Computed values

[GLLB-SC] TiSiC2 (P-4m2, no. 115) (remark: doubtful): harmonic average of the effective mass of holes over crystal directions = 1.774 m₀
[HSE] NaCuF6 (R-3m, no. 166), P = 1.5 GPa: calculated band gap E_g = 2.31 eV
[GGA-PBEsol] 4H-SiC: cell volume per atom = 10.3 Å3/atom; vs observed: SiC (24-layer polytype, R3m): volume 10.37 Å³/atom (diffraction)
[PET-OMat-S (machine-learned potential)] Ru2Ni (C2/c, no. 15) (remark: without LO-TO splitting): ω_max(Γ) = 257 cm⁻¹
[MACE-MPA-0 (machine-learned potential)] epsilon-Ti2N (P42/mnm, no. 136), -2% biaxial strain parallel to (110): strain energy E_s = 14.49 meV atom⁻¹, mean in-plane normal stress in the tension-positive convention = -9.781 GPa
[GGA-PBEsol] ordered In0.8Ga0.2P0.8As0.2 (Imm2, no. 44): speed of sound (longitudinal, polycrystalline) = 4.785 km s⁻¹, shear sound speed (polycrystalline) = 2.618 km s⁻¹, θ_D from elastic constants = 298.1 K
[r²SCAN] KMgPCl6 (P312, no. 149): lattice parameter along the a axis = 6.386 Å, lattice constant c = 6.954 Å, theoretical density = 2.076 g/cm3, average distance from each atom to its closest neighbor = 2.517 Å, minimum distance from P to its nearest neighbors = 2.431 Å, distance from phosphorus to the furthest atom in its first coordination sphere = 2.431 Å
[GGA-PBEsol] Ti2Ag (I4/mmm, no. 139): mean density of states in a window of roughly ±0.2 eV centred on E_F = 0.720 states/eV per atom, average electron speed at the Fermi level = 3.319 10⁵ m/s, Drude plasma energy ħω_p averaged over directions = 4.010 eV, ω_p (basal plane) = 3.703 eV, Drude plasma energy ħω_p along the c axis = 4.561 eV, orientationally averaged ρλ figure of merit = 13.22 10⁻¹⁶ Ω m²
[PET-OMAD-S (machine-learned potential)] PbZnSeTe (Cc, no. 9): bulk elastic modulus = 33 GPa
[r²SCAN] Mg2Ge2PBiAs2 (C2, no. 5): theoretical density = 4.661 g/cm3, average distance from each atom to its closest neighbor = 2.463 Å, lattice parameter along the a axis = 12.66 Å, lattice parameter b = 6.029 Å, lattice constant c = 6.128 Å, lattice angle β of the conventional cell = 117.3 deg
[GGA-PBEsol] SrZrO2Se (P4mm, no. 99): m_e* = 0.45 m₀
[HSE] MgCd2STe2 (Cm, no. 8): calculated band gap E_g = 1.90 eV